Compound; Space group; System; Method; Remark; Result; experimental value
trigonal PdAuNiSn2; P3m1, No. 156; (10-10)-plane biaxial strain: +1%, cell clamped out of plane; HSE06; -; theoretical band gap 0.00 eV; -
tetragonal Fe5Ni; P4/mmm, No. 123; -1.5% axial strain in the [001] direction; HISS; not the ground state; net magnetic moment 2.60 μB per atom; -
BC8 elemental silicon; -; -; SCC-DFTB (tight binding); -; volume 18.5 Å³ per atom; volume = 18.26 Å³/atom (diffraction)
monoclinic Rb3LaF6; C2/m, No. 12; -; r2SCAN; -; mean electron effective mass 0.56 electron masses; -
Y2ScInN4; Cmmm; -; HSE06; -; "theoretical smallest direct gap 1.909 eV; hole mass (harmonic mean over directions) 0.429 m_e"; -
monoclinic NbPt2Se4Te2; C2/m, No. 12; -; HSE06; doubtful: it includes the strain energy of another functional's geometry; formation energy -0.37 eV per atom; -
orthorhombic LiFeF4; Cmmm, No. 65; -; r²SCANh; -; volume 10.7 Å³ per atom; -
rhombohedral Cd3Zn2Se2Te3; R3m, No. 160; -; r2SCAN; without LO-TO splitting; highest zone-center phonon frequency 198 cm⁻¹; -